r2SCAN+rVV10 predicts that the (0 1 0) face of orthorhombic barium manganese tetrafluoride (BaMnF4) (#36) (t_film = 22.6 Å) (remark: not the ground state) has a largest local magnetic moment (spin contribution) of 4.395 μ_B.

SevenNet-l3i5 (machine-learned potential) gives the (100) surface of TlFeSe2 (C2/m) (10.3 Å film) (remark: not the ground state) a surface energy γ of 0.08 J/m2.

HSE06 gives the (110) surface of wolframite-type ScNbO4 (P2/c) (7.3 Å film) a calculated band gap of 4.61 eV. Measurements on ScNbO4 (P2/c) find an optical gap of 4.8 eV (from a fit with excitons, not a Tauc plot, at room temperature, by diffuse reflectance, on a powder).

r2SCAN gives the (0 1 0) face of monoclinic Fr2N2Br (#12) (t_film = 5.0 Å) a surface energy γ of 0.18 J/m2.

PBEsol gives the (1 0 0) face of orthorhombic SrMg2O3 (#71) (t_film = 10.0 Å) an electron affinity χ of 2.09 eV.

PBEsol predicts that the (1 1 0) face of tetragonal magnesium boronitride (Mg3BN3) (#123) (t_film = 4.4 Å) has an ionization potential of 4.23 eV.

PBEsol predicts that the (10-10) face of hexagonal Ti2TaZn6 (#191) (t_film = 12.6 Å) has an electronic density of states near the Fermi level (within about 0.2 eV) of 0.961 states/eV per atom.

PBEsol gives cubic Ti4Co3IrAs4 (#215) a formation energy from the elements of -0.87 eV/atom.

HSE06 gives the point defect Se_S (next to 2 Cd and 2 Mg) in tetragonal ordered Mg0.25Cd0.75S (#115) (1 in every 16 substituted) (remark: doubtful: it includes the strain energy of another functional's geometry) a ΔE_sub of 0.15 eV.

LDA predicts that orthorhombic Ir3Rh2Cu2 (#44) has an electronic density of states near the Fermi level (within about 0.4 eV) of 1.097 states/eV per atom.

LDA predicts that a neutral Na vacancy (site 1 of 2) in Na2MnSnSe4 (I-4) (32-atom cell, from the pure elements) (remark: doubtful: it includes the strain energy of another functional's geometry) has a formation enthalpy of 2.48 eV.

rev-vdW-DF2 gives Bi substituting for As in Sb2AsS2 (C2/m) (1 in 6) (remark: doubtful: it includes the strain energy of another functional's geometry) a ΔE_sub of 0.27 eV.

r2SCAN gives monoclinic MgCdZn4S6 (#8) a polycrystalline shear modulus in the Voigt-Reuss-Hill approximation of 28.67 GPa, a Young's modulus (Voigt–Reuss–Hill average) of 75.98 GPa, a max. Γ phonon freq. (computed cell) of 346.7 cm-1, a VRH Poisson's ratio of 0.325, a longitudinal sound speed in the polycrystalline material of 5.316 km s⁻¹ and an aggregate shear-wave velocity VS of 2.705 km s⁻¹.

MACE-MPA-0 (machine-learned potential) gives the (1 1 0) face of monoclinic BaAg3Sb2 (#12) (t_film = 4.4 Å) a surface energy γ of 0.52 J/m2.

BLYP predicts that the neutral point defect Hf_Ca (site 1 of 2) in monoclinic Ca2HfZrSb4 (#10) (32 atoms per supercell) has an electronic density of states near the Fermi level (within about 0.4 eV) of 0.347 states/eV per atom.

LDA predicts that P substituting for N (site 1 of 2) in Zr3CN2 (P-6m2) (1 in 12) (remark: doubtful: it includes the strain energy of another functional's geometry) has a ΔE_sub of 3.52 eV.

TASK gives tetragonal W2RuNi (#123) an electronic density of states near the Fermi level (within about 0.4 eV) of 0.539 states/eV per atom.

r2SCAN predicts that a neutral Al-on-C antisite (next to 1 Al and 3 W) in WAlC2 (P3m1) (36-atom cell) has an average displacement of first-nearest-neighbor atoms away from the defect site of 0.218 Å and a largest atomic shift in the host crystal of 1.365 Å.

BEEF-vdW gives an isolated sheet of tetragonal Pd5SnSe2 (#139) (2-layer-thick film) a work function Φ of 5.17 eV.

WC gives the point defect Sr_La in trigonal Mg2LaAs2 (#164) (1 in every 9 substituted) an electronic density of states near the Fermi level (within about 0.4 eV) of 0.337 states/eV per atom.

LDA gives the neutral point defect v_Se (site 5 of 5) in trigonal Pb4Sn2Se5Te (#156) (36-atom cell, chemical potentials of the pure elements) (remark: doubtful: it includes the strain energy of another functional's geometry) a formation enthalpy of 2.40 eV.

r2SCAN gives the point defect Hg_Al (next to 2 Ni and 6 Ru) in rhombohedral Ru6NiAl7 (#148) (1 in every 14 substituted) an electronic density of states near the Fermi level (within about 0.4 eV) of 0.633 states/eV per atom.

LDA predicts that the point defect Pb_Sn (next to 3 Ge and 1 Sn) in monoclinic ordered Sn0.4Ge0.6 (#8) (1 in every 12 substituted) has an electronic density of states near the Fermi level (within about 0.4 eV) of 0.096 states/eV per atom.

LDA gives the neutral point defect Zn_Au (site 5 of 5) in tetragonal Au12AgZn3 (#123) (32 atoms per supercell) an electronic density of states near the Fermi level (within about 0.4 eV) of 0.289 states/eV per atom.